First-principles data

| Compound | Space group | Case | Functional | Remark | Volume [Å^3/atom] | lab value |
|---|---|---|---|---|---|---|
| Sc2FeTl4Sn2 | I4/mmm | - | hybrid DFT (HSE06) | doubtful: it relaxed to a cell whose proportions differ from the given one's by over 8% | 25 | - |
| alpha-TiPt | - | uniaxially strained by +3% along [010] | MACE-MPA-0 (machine-learned potential) | - | 16 | unstrained TiPt (Pm-3m): volume = 16.26 Å³/atom (diffraction) |
| Fe2Co7Pt3 | Cm | -1% biaxial strain in the (001) plane | EAM (force field) | - | 12 | - |
| Co₃Pt₂Si₅ | P4/mmm, #123 | - | DFT (r2SCAN) | - | 12 | - |
| Ca₂TiO₃F₂ | P4/nmm, #129 | - | DFT (PBEsol) | - | 13 | - |
| BaPtZn₃ | Pm3̄m, #221 | - | MACE-MPA-0 (machine-learned potential) | - | 24 | - |
| scheelite LuNbO₄ | I4₁/a, #88 | (001) in-plane biaxial strain of +2.4% | DFT (PBEsol) | - | 12 | - |
| AuSnSb | P213 | - | PET-MAD-S 1.6 (machine-learned potential) | - | 25 | - |
| AlAgMo2O8 | P-3m1 | - | DFT (PBEsol) | - | 14 | - |
| YCrGa₅ | P4/mmm, #123 | collinear AFM, moments changing sign from one (001) plane to the next | DFT (PBEsol) | - | 18 | - |
| D03 Fe₃Ge | - | - | WC | - | 11 | Fe3Ge (P63/mmc): volume = 12.21 Å³/atom (diffraction) |
| CaPt₂Al | P4/mmm, #123 | - | MS-PBEl | - | 17 | - |
| Cr₃Cu | Cmmm, #65 | - | r2SCAN+rVV10 | - | 11 | - |
| BrI | Cmcm, #63 | - | r2SCAN+D3(BJ) | - | 37 | - |
| CoIrGe₂ | P2₁, #4 | - | MACE-MPA-0 (machine-learned potential) | - | 14 | - |
| PbGe2SeTe2 | Immm | - | DFT (PBEsol) | - | 27 | - |
| Pb₂Zn₄SSe₅ | Cm, #8 | - | hybrid DFT (HSE06) | - | 27 | - |
| Zr₂Ta₃NbN₂ | P4mm, #99 | (001) in-plane biaxial strain of +0.8% | r2SCAN+SOC | - | 16 | - |
| MnBi₂FeO₆ | R3̄, #148 | - | MACE-MPA-0 (machine-learned potential) | - | 13 | - |
| TiNi₄Au | F4̄3m, #216 | external pressure of 2.5 GPa | DFT (PBEsol) | - | 12 | - |
| BaSrLaTaO₆ | Cm, #8 | uniaxially strained by -3% along [001] | DFT (PBEsol) | - | 15 | - |
| Pb₃SnSe₂Te₂ | P4/mmm, #123 | uniaxially strained by +0.75% along [110] | PET-OMat-S (machine-learned potential) | - | 32 | - |
| Co₃RuNi₄Si₄ | P1̄, #2 | - | DFT (PBEsol) | - | 11 | - |
| Ag₃InP₂O₈ | C2/m, #12 | (001) in-plane biaxial strain of +3% | DFT (r2SCAN) | - | 13 | - |